{"formula": "Cd2Zn5S4Se3", "sg": "R3m", "xc": "r2SCAN meta-GGA", "calculated lowest direct bandgap [eV]": 1.297}
{"formula": "Cd₂Zn₂Se₃Te", "sg": "C2, #5", "xc": "mBEEF", "remark": "doubtful: it includes the strain energy of another functional's geometry", "heat of formation [eV/atom]": -0.7}
{"formula": "Fe₅Ir", "sg": "Cmmm, #65", "xc": "DFT (PBEsol)", "atomic volume [Å3/atom]": 12}
{"formula": "Nb₂CoNi₃", "sg": "Cmmm, #65", "xc": "PET-OMat-S (machine-learned potential)", "min. optical phonon freq. at Γ (imag. as negative) [cm^-1]": 122.2}
{"formula": "MgCu₂SnTe₄", "sg": "I4̄2m, #121", "xc": "r2SCAN meta-GGA", "cell parameter a [Å]": 6.228, "lattice parameter c [Å]": 12.36, "mass density [g cm⁻³]": 5.406, "nearest-neighbor distance averaged over all atoms [Å]": 2.641}
{"formula": "NbZr₂N", "sg": "Immm, #71", "xc": "r2SCAN meta-GGA", "atomic volume [Å3/atom]": 17}
{"formula": "nickel orthosilicate", "sg": "Fd3̄m, #227", "case": "+3% equibiaxial strain in (001), other strain components zero", "xc": "r2SCAN meta-GGA", "directional harmonic mean hole mass ⟨1/m_h*⟩⁻¹ [m₀]": 1.341, "largest atomic spin magnetic moment [μB]": 1.674, "energy relative to the unstrained structure [meV/atom]": 24.41, "mean in-plane normal stress in the tension-positive convention [GPa]": 13.35, "expt.": "unstrained Ni2SiO4 (Pnma): ordered moment 2.08 μB (for Ni, 2 K, neutron powder diffraction)"}
{"formula": "Hf₄ZrTiS₂Se₁₀", "sg": "P1, #1", "xc": "rev-vdW-DF2", "remark": "doubtful: the cells may differ in a second way, such as a distortion that only some of them made, so their differences needn't come from the stated change", "calculated VBM–CBM gap [eV]": 0.2}
{"formula": "MnCo2Al2Ga2", "sg": "P-4m2", "xc": "PET-OMat-S (machine-learned potential)", "ΔE relative to the P4mm configuration [meV/atom]": -0.250}
{"formula": "Sc₄Se₄TeS", "sg": "C2/m, #12", "xc": "r²SCAN+rVV10", "mean bond length between the Sc site and its 6 nearest neighbours [Å]": 2.753}
{"formula": "Fe₃Cu₂", "sg": "R3̄m, #166", "xc": "MACE-MPA-0 (machine-learned potential)", "remark": "not the ground state; without LO-TO splitting", "highest-frequency Γ mode without LO–TO splitting [cm^-1]": 206}
{"formula": "C₁₀H₁₄O₄Pt", "sg": "P1̄, #2", "xc": "r²SCAN+rVV10+SOC", "calculated lowest direct bandgap [eV]": 2.571}
{"formula": "Sr₂MgHg₃", "sg": "Cm, #8", "xc": "HSE06 hybrid DFT", "heat of formation [eV/atom]": -0.5}
{"formula": "MgYRh2Sn2", "sg": "P-3m1", "xc": "DFT-LDA", "heat of formation [eV/atom]": -0.7}
{"formula": "V₆MnRu", "sg": "P4/mmm, #123", "xc": "r2SCAN meta-GGA", "mass density [g cm⁻³]": 7.506, "nearest-neighbor distance averaged over all atoms [Å]": 2.540, "cell parameter a [Å]": 4.161, "lattice parameter c [Å]": 5.900, "mean bond length between the Mn site and its 8 nearest neighbours [Å]": 2.530}
{"formula": "Ta₇Mo", "sg": "I4/mmm, #139", "xc": "EAM (force field)", "atomic volume [Å3/atom]": 18}
{"formula": "Pb₂Sn₂MgTe₅", "sg": "R3m, #160", "xc": "optB88-vdW", "remark": "doubtful: it includes the strain energy of another functional's geometry", "heat of formation [eV/atom]": -0.5}
{"formula": "CdO", "sg": "Fm-3m", "case": "-1.6% biaxial strain in the (001) plane", "xc": "r2SCAN meta-GGA", "density of states N(E) averaged over approximately E_F ± 0.2 eV [states/eV per atom]": 0.037, "energy relative to the unstrained structure [meV/atom]": 5.254, "mean in-plane normal stress in the tension-positive convention [GPa]": -4.073}
{"formula": "MgSc2SiS6", "sg": "R-3", "xc": "HSE06 hybrid DFT", "heat of formation [eV/atom]": -1.4}
{"formula": "CoNiInSb", "sg": "Pmma, #51", "xc": "HSE06 hybrid DFT", "remark": "doubtful: the cells may be in different spin or electronic states, so their differences needn't come from the stated change", "density of states N(E) averaged over approximately E_F ± 0.2 eV [states/eV per atom]": 0.319, "spin polarisation near the Fermi level [%]": 8.37, "largest atomic spin magnetic moment [μB]": 1.641}
{"formula": "Au5In2Sn2", "sg": "P-3m1", "case": "at 2 GPa", "xc": "HSE06 hybrid DFT", "calculated VBM–CBM gap [eV]": 0.0}
{"formula": "Al₄B₃P₇", "sg": "Imm2, #44", "xc": "r2SCAN meta-GGA", "heat of formation [eV/atom]": -0.4}
{"formula": "Ti4MoPt3", "sg": "P4/mmm", "xc": "LAK", "calculated VBM–CBM gap [eV]": 0.0}
{"formula": "C2H12Ga2N2", "sg": "P21/c", "xc": "r²SCAN+D3(BJ)", "min. optical phonon freq. at Γ (imag. as negative) [cm^-1]": 41.09}